First-principles data

Q: What does r2SCAN+D3(BJ) give for vulcanite CuTe in Pmmn?
A: The atomic volume is 22.4 Å³ per atom.
When CuTe (Pmmn) is measured, the volume is 21.37 Å³/atom (diffraction).

Task: estimate the r2SCAN+D3(BJ) result for Ag2BrI3 in Pm.
Answer: atomic volume 32.5 Å³ per atom

Q: What does HSE12s give for Zr2Nb2AlGa in Cmcm?
A: The atomic volume is 19.1 Å³ per atom.

Q: What does DFT-PBEsol give for Be2SSe in P-4m2 (-1% biaxial strain in the (100) plane)?
A: The atomic volume is 15.4 Å³ per atom.

Q: What does PET-MAD-S 1.6+D3(BJ) (machine-learned potential) give for ScZn3InO6 in R3m?
A: The atomic volume is 12.4 Å³ per atom.

Task: estimate the DFT-r2SCAN result for Al3GaC2O2 in Fmm2.
Answer: atomic volume 11.4 Å³ per atom

Q: What does PET-OMAD-S (machine-learned potential) give for K2NaInI4 in P2/m (+0.75% uniaxial strain along [010])?
A: The atomic volume is 39.9 Å³ per atom.

Task: estimate the DFT-r2SCAN result for CaZnLaAg in P4mm.
Answer: atomic volume 25.9 Å³ per atom

Task: estimate the DFT-r2SCAN result for SrMgPCl in P3m1.
Answer: atomic volume 26.7 Å³ per atom

Q: What does MACE-MPA-0 (machine-learned potential) give for BaPtTlSn2 in Imm2?
A: The atomic volume is 28.6 Å³ per atom.

Task: estimate the DFT-HSE06 result for MnIrCoGe in F-43m (at 6 GPa).
Answer: atomic volume 12.9 Å³ per atom

Task: estimate the DFT-HSE06 result for PdZn2 in P-3m1.
Answer: atomic volume 15.0 Å³ per atom

Q: What does DFT-HSE06 give for MgCd4Se3S2 in C2?
A: The atomic volume is 26.9 Å³ per atom.

Task: estimate the DFT-PBEsol result for HfTi3Ge2C6 in P3m1.
Answer: atomic volume 13.0 Å³ per atom

Q: What does DFT-r2SCAN give for ZrSiC2 in P3m1 (at 2.5 GPa)?
A: The atomic volume is 13.2 Å³ per atom.

Task: estimate the MACE-MPA-0 (machine-learned potential) result for CsK4CuO2Se in P4/mmm (-1.5% uniaxial strain along [001]).
Answer: atomic volume 29.5 Å³ per atom